First-principles data

Formula; Space group; System; experimental value; Theory; Remark; Theoretical minimum direct energy gap [eV]
cubic Rb2TeBr6; -; structure relaxed with r2SCAN+rVV10; -; r²SCANh; -; 2.80
monoclinic Bi3 Cl1 O4; #15; geometry optimized with r2SCAN; -; r²SCANh; -; 3.69
ilmenite NiTiO3; #148; geometry: r2SCAN+U; -; hybrid DFT (HSE06); -; 4.29
tetragonal Ag1 Ga1 Te2; #122; -; band gap = 1.32 eV; DFT (PBEsol); -; 0.27
AgNbO3; Pbcm; on the r2SCAN structure; band gap = 2.8 eV (polycrystal, UV-vis absorption); DD-r²SCANH with spin-orbit coupling; -; 3.41
monoclinic Co2 Na7 O6; #15; geometry optimized with r2SCAN; -; HISS; -; 2.24
triclinic In1 P2 Se6 Tl1; #2; structure relaxed with r2SCAN+rVV10; -; r²SCANh; -; 2.41
orthorhombic Cd3 Cs2 Te4; #72; -; band gap = 2.45 eV (direct); PBE0; -; 3.06
monoclinic TlGaSe2; #15; structure relaxed with r2SCAN+rVV10; -; GLLB-SC; -; 2.23
natrotantite (Na2Ta4O11); -; geometry optimized with r2SCAN; smallest direct gap = 4.5 eV (powder, UV-vis diffuse reflectance); G₀W₀@r²SCAN; -; 5.49
trirutile ZnSb2O6; -; -; band gap = 3.35 eV (powder, UV-vis diffuse reflectance); HSE06, corrected for spin-orbit coupling; -; 2.86
cubic HgF2; -; -; -; r²SCAN+D4; -; 1.50
monoclinic As1 K3 Se11 Ta2; #9; -; -; r²SCANh; -; 2.11
tetragonal Ag2 K1 S4 Sb1; #121; -; -; r²SCAN+D4; -; 1.43
orthorhombic Cu1 La3 O2 S3; #62; geometry optimized with r2SCAN; -; B3LYP; -; 2.32
delta-CsPbI3; #62; structure relaxed with r2SCAN+rVV10; -; evGW0; -; 4.20
trigonal P2 Pd3 S8; #164; structure relaxed with r2SCAN+rVV10; -; hybrid DFT (HSE06); -; 2.79
tetragonal Cs5 P5 Se12; #81; -; optical gap = 2.17 eV (approximate, absorption edge); B3LYP; -; 2.84
monoclinic Al1 Ca2 Nb1 O6; #14; -; -; r²SCAN+rVV10; -; 4.09
Al2W3O12; Pbcn; -; -; HSE06+D3; D3 may have made this false; 6.32
triclinic Cs1 Cu1 S6; #2; -; band gap = 2.2 eV; DFT (r2SCAN); -; 1.29
Mn3Ta2O8; I41/a; on the r2SCAN+U structure; -; hybrid DFT (HSE06); -; 3.88
rock salt SmTe; -; 4f states included as valence states, at the r2SCAN+U-optimized geometry; band gap = 0.63 eV (cubic, 4f-5d transition); hybrid DFT (HSE06); -; 1.09
monoclinic Ga2 O4 Sr1; #14; -; -; HSEsol; -; 4.96
gahnite (ZnAl2O4); -; geometry optimized with r2SCAN; -; r²SCANh; -; 5.73
rhombohedral Cl1 F6 Na3 Sn2; #167; geometry optimized with r2SCAN; -; r²SCAN0; -; 5.44
monoclinic Eu1 K1 P1 Se4; #11; structure relaxed with r2SCAN+rVV10; optical gap = 1.88 eV (at an unstated temperature); CAM-B3LYP; -; 4.68
tetragonal Bi2 O2 Se1; #139; geometry optimized with r2SCAN; -; HLE17; -; 1.66
monoclinic Li2 Mo1 O6 Te1; #14; geometry optimized with r2SCAN; -; HISS; -; 4.91
alpha-CuSCN; -; geometry optimized with r2SCAN; CuSCN (rhombohedral beta-CuSCN, R3m): smallest direct gap = 3.84 eV (film, UV-vis absorption); HSE06 with spin-orbit coupling; -; 3.75
orthorhombic PdSe2; Pbca; on the r2SCAN structure; -; DD-RSH-CAM with spin-orbit coupling; -; 1.59
orthorhombic K1 O6 Te2 Y1; #62; geometry optimized with r2SCAN; -; DD-r²SCANH with spin-orbit coupling; -; 5.54